| Compound | Symmetry | Case | Functional | Remark | Average volume per atom [Å³ per atom] | expt. |
|---|---|---|---|---|---|---|
| Sc2C | P-3m1 | at 4 GPa | HISS | - | 17 | - |
| Hg2Mg3STe4 | R3m, #160 | +2% uniaxial strain along [1-100] | PBEsol | - | 32 | - |
| Rh2V | I4/mmm, #139 | - | r2SCAN | - | 14 | - |
| YWO4 | Cmmm | -1.5% biaxial strain in the (010) plane | LDA | - | 12 | - |
| chalcopyrite AlCuS2 | - | -0.5% biaxial strain in the (001) plane | r2SCAN | - | 18 | unstrained AlCuS2 (I-42d): volume 18.57 Å³/atom (diffraction) |
| W2Nb2CN2 | P1, #1 | - | PET-MAD-S 1.6 (machine-learned potential) | - | 12 | - |
| ordered In0.4Ga0.6N | R3m, #160 | - | r2SCAN | - | 13 | - |
| Mg2SiGeO6 | P1 | - | PET-OMat-S (machine-learned potential) | - | 11 | - |
| In2TaTi3C2 | P3m1, #156 | - | PBEsol | - | 15 | - |
| ordered Hg0.2Zn0.8Te | R3m, #160 | -1% uniaxial strain along [0001] | PBEsol | - | 29 | - |
| TaK2Cl6 | Fm-3m, #225 | -0.5% biaxial strain in the (110) plane | r2SCAN | - | 27 | unstrained TaK2Cl6 (Fm-3m): volume 27.72 Å³/atom (293 K, diffraction) |
| FeS | P-6m2, #187 | at 3 GPa | MS1 | not the ground state; doubtful | 15 | FeS (P-62c) at ambient pressure: volume 15.08 Å³/atom (294 K, diffraction) |
| Co2FeB | Pnma, #62 | +2.4% biaxial strain in the (010) plane | PBEsol | - | 9 | - |
| W3Si2 | P4/mbm, #127 | +2% biaxial strain in the (001) plane | PET-OMat-S (machine-learned potential) | - | 15 | - |
| Nb2Ta2Ti2C3 | C2/m, #12 | - | r2SCAN | - | 14 | - |
| CaInSn | P63/mmc | at 0.5 GPa | r2SCAN | - | 27 | - |